Simulation summary

Cr3WSb8 (space group P422), -3.6% biaxial strain in the (110) plane by LDA -> computed band gap 0.00 eV
rhombohedral ordered Ta0.8Nb0.2 (space group No. 166) by PBEsol -> computed band gap 0.00 eV
tetragonal Pt2CuGa (space group No. 123), in the Pt2CuAl lattice by HISS -> computed band gap 0.00 eV
tetragonal ordered Ga0.8Al0.2N (space group No. 119), in the In4AlN5 lattice by HSE06 -> computed band gap 1.55 eV; vs experimental value: Ga0.8Al0.2N (alloy, P63mc): band gap 3.81 eV (film, photoluminescence peak)
NbNiSn (space group F-43m), at 1.5 GPa by HSE12s -> computed band gap 0.00 eV
SnGe3C2 (space group P3m1) by LDA (VWN) -> computed band gap 0.00 eV
orthorhombic HfTaNbC3 (space group No. 44), uniaxial strain ∥ [100]: -1.5% by BEEF-vdW -> computed band gap 0.00 eV
monoclinic Sr2ZnTeO6 (space group No. 12) by HISS -> computed band gap 4.42 eV; vs experimental value: band gap 4.14 eV (powder, 298 K, diffuse reflectance)
orthorhombic ordered Al0.6Ga0.2In0.2N (space group No. 44), in the Sc3GaInN5 lattice by r2SCAN+SOC -> computed band gap 1.49 eV
2H-MoTe2 (space group P63/mmc), +1.5% shear strain between [1-100] and [0001] by GW (G0W0 from PBEsol) -> computed band gap 0.96 eV; vs experimental value: unstrained MoTe2 (P63/mmc): band gap 1.0 eV (indirect, bulk)
tetragonal ordered Mg0.4Hg0.2Zn0.4Se (space group No. 119) by r²SCAN -> computed band gap 1.41 eV
Sn2S3Se (space group P-1), +1.6% biaxial strain in the (100) plane by r2SCAN+D3(BJ)-ATM -> computed band gap 1.07 eV
tetragonal ordered Sr0.5Ca1.5HgGe (space group No. 115) by MS-B86bl -> computed band gap 0.00 eV
rhombohedral Zn2AlBiO6 (space group No. 146) by DSH -> computed band gap 3.39 eV
Ti5Pd (space group Cmmm) by HSE06 -> computed band gap 0.00 eV
CuGeAsTe (space group R3m) by vdW-DF-cx -> computed band gap 0.00 eV